{"compound": "PbSi7", "space_group": "I-42m", "method": "r2SCAN+rVV10", "remark": "doubtful: so small a gap may close between the k-points", "calculated Eg [eV]": 0.06}
{"compound": "orthorhombic BeZn2S2Se", "space_group": "#44", "method": "GLLB-SC", "conduction-band effective mass [m0]": 0.23}
{"compound": "monoclinic CaVGeO5", "space_group": "#15", "method": "PBE+U", "ΔEf [eV per atom]": -2.68}
{"compound": "hexagonal MnMo3P4", "space_group": "#187", "system": "at 7.5 GPa", "method": "DFT (PBEsol)", "cell length a [angstrom]": 3.155, "lattice parameter c [angstrom]": 12.12, "crystal density [g/cm^3]": 7.418, "average nearest-neighbor distance [angstrom]": 2.345, "minimum first-shell coordination distance d_min of Mn [angstrom]": 2.232, "longest center-to-vertex distance in the Mn coordination polyhedron [angstrom]": 2.232}
{"compound": "TiWAl2Ru2", "space_group": "Imm2", "method": "r2SCAN meta-GGA", "remark": "doubtful: it includes the strain energy of another functional's geometry", "ΔEf [eV per atom]": -0.27}
{"compound": "orthorhombic AuTe2I", "space_group": "#51", "system": "-0.8% uniaxial strain along [010]", "method": "r2SCAN meta-GGA", "remark": "doubtful", "mean density of states in a window of roughly ±0.2 eV centred on EF [states/eV per atom]": 0.092}
{"compound": "orthorhombic boron nitride", "space_group": "#42", "system": "-1.5% biaxial strain in the (010) plane", "method": "GW (G0W0 from PBE)", "calculated Eg [eV]": 5.04, "measured": "unstrained BN (phase not stated): band gap 6.4 eV (300 K, indirect)"}
{"compound": "monoclinic ordered In0.5Al0.5As0.5P0.5", "space_group": "#6", "method": "SevenNet-0 (machine-learned potential)", "volume per atom [Å³/atom]": 24.7}
{"compound": "stannite-type Cu2ZnGeTe4", "system": "-1% biaxial strain in the (100) plane", "method": "PBE+D3(BJ)", "strain energy Es [meV/atom]": 1.109, "average in-plane normal stress (+ tensile, − compressive) [GPa]": -0.668}
{"compound": "FeSi-type osmium monosilicide", "space_group": "#198", "method": "MACE-MPA-0 (machine-learned potential)", "volume per atom [Å³/atom]": 13.5, "measured": "volume 13.22 Å³/atom (diffraction)"}
{"compound": "trigonal CoCu", "space_group": "#156", "system": "-1% biaxial strain in the (0001) plane", "method": "DFT (PBE)", "mean density of states in a window of roughly ±0.2 eV centred on EF [states/eV per atom]": 0.708, "spin polarisation in the vicinity of the Fermi level [%]": -51.77, "highest spin magnetic moment among all atomic sites [μB]": 1.678, "strain energy Es [meV/atom]": 3.397, "average in-plane normal stress (+ tensile, − compressive) [GPa]": -4.135}
{"compound": "hcp gold", "space_group": "#194", "method": "PET-OMAD-S (machine-learned potential)", "shear modulus (VRH average) [GPa]": 26.12, "E_Hill [GPa]": 74.34, "energy relative to the face-centred cubic (fcc) structure [meV/atom]": 5.08, "VRH Poisson's ratio": 0.423, "speed of sound (longitudinal, polycrystalline) [km/s]": 3.189, "transverse wave speed cT in a polycrystalline solid [km/s]": 1.164, "measured": "Au (Fm-3m): shear modulus 27 GPa (approximate value), Poisson's ratio 0.44 (annealed), longitudinal speed of sound 3.39 km/s; Au (fcc, Fm-3m): Young's modulus 78 GPa; Au (phase not stated): transverse speed of sound 1.2 km/s (hard drawn, isotropic)"}
{"compound": "trigonal ordered InP0.5Sb0.5", "space_group": "#156", "method": "optB88-vdW", "bulk modulus K [GPa]": 44}
{"compound": "tetragonal Pb3STe2", "space_group": "#139", "system": "-0.8% biaxial strain in the (001) plane", "method": "r2SCAN meta-GGA", "volume per atom [Å³/atom]": 31.8}
{"compound": "orthorhombic NaAgS", "space_group": "#62", "method": "LAK", "remark": "doubtful: it includes the strain energy of another functional's geometry", "ΔEf [eV per atom]": -0.69}
{"compound": "rhombohedral TaNb3CP3", "space_group": "#160", "method": "MACE-MPA-0 (machine-learned potential)", "ΔEf [eV per atom]": -0.59}
{"compound": "tetragonal TlCoRhF6", "space_group": "#102", "method": "PBE+U", "volume per atom [Å³/atom]": 15.3}
{"compound": "monoclinic ordered MgSe0.75Te0.25", "space_group": "#8", "system": "-3% biaxial strain in the (001) plane", "method": "DFT (PBEsol)", "cell length a [angstrom]": 15.26, "lattice constant b [angstrom]": 4.179, "lattice parameter c [angstrom]": 7.574, "crystal density [g/cm^3]": 3.546, "average nearest-neighbor distance [angstrom]": 2.573, "minimum first-shell coordination distance d_min of Mg [angstrom]": 2.541}
{"compound": "monoclinic KLaSiS4", "space_group": "#11", "system": "-1.2% biaxial strain in the (001) plane", "method": "r2SCAN meta-GGA", "volume per atom [Å³/atom]": 25.6}
{"compound": "Sr2ZrTiO6", "space_group": "I4/m", "method": "DFT (PBEsol)", "lowest optical phonon frequency at Γ (imaginary shown as negative) [1/cm]": -31.99, "orientationally averaged electronic relative permittivity εr,∞": 5.387, "mean long-wavelength refractive index": 2.321, "signed birefringence (nε − nω)": 0.019}
{"compound": "trigonal ordered Cd0.5Hg0.5Te", "space_group": "#156", "method": "DFT-LDA", "volume per atom [Å³/atom]": 33.8}
{"compound": "wurtzite cuprous chloride", "system": "-1% uniaxial strain along [11-20]", "method": "PBE+D4", "volume per atom [Å³/atom]": 19.1, "measured": "unstrained CuCl (P63mc): volume 21.25 Å³/atom (diffraction)"}
{"compound": "Tl3Al", "space_group": "P-6m2", "system": "at 2 GPa", "method": "r2SCAN meta-GGA", "⟨vF⟩ [10⁵ m/s]": 9.645}
{"compound": "trigonal MoSeTe", "space_group": "#156", "method": "rev-vdW-DF2", "cell length a [angstrom]": 3.424, "lattice parameter c [angstrom]": 27.16, "crystal density [g/cm^3]": 7.290, "average nearest-neighbor distance [angstrom]": 2.627, "minimum first-shell coordination distance d_min of Te [angstrom]": 2.717, "longest center-to-vertex distance in the Te coordination polyhedron [angstrom]": 2.729}
{"compound": "rhombohedral TaCoAl10", "space_group": "#148", "method": "PET-OMat-S (machine-learned potential)", "ΔEf [eV per atom]": -0.13}
{"compound": "rhombohedral Ga5ScN6", "space_group": "#146", "system": "on the lattice of Ga5AlN6", "method": "DFT (PBEsol)", "average nearest-neighbor distance [angstrom]": 1.923, "average of the 4 shortest interatomic distances from the Sc site [angstrom]": 2.033}
{"compound": "hcp cobalt metal", "method": "PW91", "magnetic moment [μ_B/atom]": 1.54, "measured": "saturation moment per atom 1.715 μB (single crystal, Magnetic balance from -183 degC up)"}
{"compound": "monoclinic Na4MnFe3O8", "space_group": "#10", "method": "r2SCAN meta-GGA", "highest spin magnetic moment among all atomic sites [μB]": 4.100}
{"compound": "cubic NiHg4", "space_group": "#229", "method": "r2SCAN meta-GGA", "cell length a [angstrom]": 6.098, "crystal density [g/cm^3]": 12.61, "average nearest-neighbor distance [angstrom]": 2.641, "minimum first-shell coordination distance d_min of Ni [angstrom]": 2.641, "longest center-to-vertex distance in the Ni coordination polyhedron [angstrom]": 2.641, "measured": "a = 6.01 Å (cI10)"}
{"compound": "orthorhombic ordered Si2.5Ge0.5C2", "space_group": "#44", "system": "-3% uniaxial strain along [010]", "method": "r2SCAN meta-GGA", "cell length a [angstrom]": 3.160, "lattice constant b [angstrom]": 15.94, "lattice parameter c [angstrom]": 4.650, "crystal density [g/cm^3]": 3.703, "average nearest-neighbor distance [angstrom]": 1.929, "minimum first-shell coordination distance d_min of Si [angstrom]": 1.879}
{"compound": "trigonal ordered Si0.5Ge0.5", "space_group": "#156", "method": "HSE06 hybrid DFT", "calculated lowest direct bandgap [eV]": 1.150}
{"compound": "trigonal In7AlN3Sb5", "space_group": "#156", "method": "PET-OMat-S (machine-learned potential)", "remark": "without LO-TO splitting", "ω_max(Γ) [1/cm]": 714}